Calculated properties

1. orthorhombic Sc6YGa3N10 (scandium yttrium gallium nitride) in Amm2, orthorhombic: PBEsol volume 11.1 Å³ per atom
2. delafossite LaCuO2 in R-3m: r2SCAN volume 18.1 Å³ per atom [lab value: volume = 18.10 Å³/atom (diffraction)]
3. tetragonal ordered Cd0.2Zn0.8Se in I-4m2, tetragonal: PET-OMat-S+D3(BJ) (machine-learned potential) volume 23.8 Å³ per atom
4. hexagonal AlInO3 (aluminum indium oxide) in P63/mmc, hexagonal: MACE-MPA-0 (machine-learned potential) volume 11.2 Å³ per atom
5. orthorhombic ordered ZnS0.6Se0.2Te0.2 in Imm2, orthorhombic: Stillinger-Weber (force field) volume 22.3 Å³ per atom
6. tetragonal YAgTe2 (yttrium silver telluride) in P-421m, tetragonal: PET-OMAD-S (machine-learned potential) volume 28.2 Å³ per atom
7. cubic Al1 B3 N4 in P-43m, cubic: LDA volume 6.8 Å³ per atom
8. rhombohedral intermetallic Mg5Au in R32, rhombohedral: PET-MAD-S 1.6 (machine-learned potential) volume 20.3 Å³ per atom
9. trigonal Ge2 Mg3 N3 P3 Si1 in P31m, trigonal: PBEsol volume 16.4 Å³ per atom
10. tetragonal PdCu3As2 (palladium copper arsenide) in P-4m2, tetragonal: MACE-MPA-0 (machine-learned potential) volume 15.0 Å³ per atom
11. monoclinic C5 Ge5 Si2 in Pm, monoclinic: PET-OMat-S (machine-learned potential) volume 13.4 Å³ per atom
12. Ti3Pd5 in P4/mmm: PBE volume 15.7 Å³ per atom